Computed values

Crystal  Symmetry  Case  Theory  Result  measured
Nb (niobium)  -  at 8 GPa  LAK  density of states within about 0.2 eV of the Fermi energy 1.450 states/eV per atom; average Fermi velocity 5.768 10⁵ m/s  -
AlAuClP  No. 160  -  PBE+D3(BJ)  density of states within about 0.2 eV of the Fermi energy 0.247 states/eV per atom; average Fermi velocity 4.512 10⁵ m/s  -
ordered Zr0.5Ti0.5Si  No. 11  -  DFT-LDA  density of states within about 0.2 eV of the Fermi energy 0.318 states/eV per atom  -
HfZrV2Si4  Pmm2  on the lattice of HfZrTi2Si4  GGA-PBEsol  density of states within about 0.2 eV of the Fermi energy 0.560 states/eV per atom  -
NbHg6  Fm-3m  on the lattice of CrHg6  BLYP  density of states within about 0.2 eV of the Fermi energy 0.874 states/eV per atom  -
CaCo2P2  No. 139  -  GGA-PBEsol  density of states within about 0.2 eV of the Fermi energy 0.570 states/eV per atom; spin polarization ratio near the Fermi energy 27.12 %; maximum atom-resolved spin moment 0.516 μ_B; Drude ħω_p (rms average over x, y and z) 3.945 eV; ωp (basal plane) 3.665 eV; Drude plasma frequency for light polarized along c 4.452 eV  ordered moment = 0.32 μB (collapsed tetragonal, powder, for Co, neutron diffraction)
LaNiO4Sc  No. 107  -  revTPSS  density of states within about 0.2 eV of the Fermi energy 0.287 states/eV per atom; spin polarization ratio near the Fermi energy -55.73 %; maximum atom-resolved spin moment 0.463 μ_B  -
AsBInN  No. 156  -  DFT-LDA  density of states within about 0.2 eV of the Fermi energy 0.418 states/eV per atom  -
NiTe (nickel(II) telluride)  -  ultrathin sheet  DFT-LDA  density of states within about 0.2 eV of the Fermi energy 0.986 states/eV per atom  -
WSiC2  P3m1  +2.25% biaxial strain in the (0001) plane, other dimensions held  GGA-PBEsol  density of states within about 0.2 eV of the Fermi energy 0.258 states/eV per atom; average Fermi velocity 4.640 10⁵ m/s; strain-induced change in total energy 18.71 meV atom⁻¹; average in-plane stress (tensile positive) 11.15 GPa  -
MoSr2Te6Ti  No. 164  -  RPBE  density of states within about 0.2 eV of the Fermi energy 0.713 states/eV per atom  -
CoCuSn2  No. 187  -  DFT-LDA  density of states within about 0.2 eV of the Fermi energy 0.781 states/eV per atom  -